Simulation summary

GGA-PBEsol run on HfN3NbZr [Imm2, orthorhombic] finished: volume per atom = 11.2 A^3/atom
MACE-MPA-0 (machine-learned potential) run on NbTe4 [P4/mcc, tetragonal] finished: volume per atom = 29.5 A^3/atom [lab value: volume 27.67 Å³/atom (diffraction)]
GGA-PBE run on FNiV [R3m, rhombohedral], -0.75% biaxial strain in the (0001) plane finished: volume per atom = 11.5 A^3/atom
PET-OMat-S (machine-learned potential) run on Br6CuPbRb2 [Fm-3m, cubic] finished: volume per atom = 34.0 A^3/atom